Calculations on Sn2Si7C in R3m ((0001)-plane biaxial strain: -0.75%) with GFN1-xTB (tight binding) yield a ΔE vs. the undeformed cell of 1.349 meV/atom and a mean in-plane stress σ∥ (positive = tensile) of -1.189 GPa.
With DFT (PBEsol), we obtain for disodium selenide in Fdd2 a cell volume per atom of 24.9 Å^3/atom. When Na2Se (Fm-3m) is measured, the volume is 26.31 Å³/atom (diffraction).
With PET-OMat-S (machine-learned potential), we obtain for TiIrPtAu in Pmmm a cell volume per atom of 15.6 Å^3/atom.
With rigid-ion Morse (force field), we obtain for titanium orthosilicate in F-43m a B0 of 109 GPa.